Simulation summary

## Ga₆N₂P₃As in #156, applied [11̄00]–[0001] shear of +3%
MN15 results
calculated bandgap: 1.32 eV

## Ag₃TlGa₂S₆ (silver thallium gallium sulfide) in #82
PET-OMAD-S (machine-learned potential) results
remark: without LO-TO splitting
highest optical phonon frequency at Γ: 353 cm⁻¹

## CsBi₄Te₆ (cesium bismuth telluride) in #12, -1% (100) biaxial strain
r²SCAN results
me*: 0.23 m_0

## Ba2GaVO6 in Fm-3m
GGA-PBEsol results
ν (Hill average): 0.263
polycrystalline longitudinal sound velocity: 6.638 km/s
polycrystalline shear wave velocity: 3.767 km/s
Debye temperature derived from elastic moduli: 543.0 K

## Ba₃Ga₃Si₂SbO₁₄ in #150
r²SCAN results
median photon energy of the optical transitions: 11.16 eV

## Mg₄PdCu₃ intermetallic in #123
LAK results
remark: doubtful: it includes the strain energy of another functional's geometry
ΔHf: -0.21 eV/atom

## UReB₃ (uranium rhenium boride) in #194, +1.2% (0001) biaxial strain
SevenNet-l3i5 (machine-learned potential) results
average volume per atom: 11.6 Å³ per atom
experimental value: unstrained UReB3 (P63/mmc): volume 11.40 Å³/atom (diffraction)

## ordered In₀.₈₇₅Al₀.₁₂₅As in #25, lattice fixed to that of In₇AlSb₈
GGA-PBEsol results
mean nearest-neighbour distance: 2.669 Å
mean distance d_avg of the 8 nearest atoms from the As site: 3.189 Å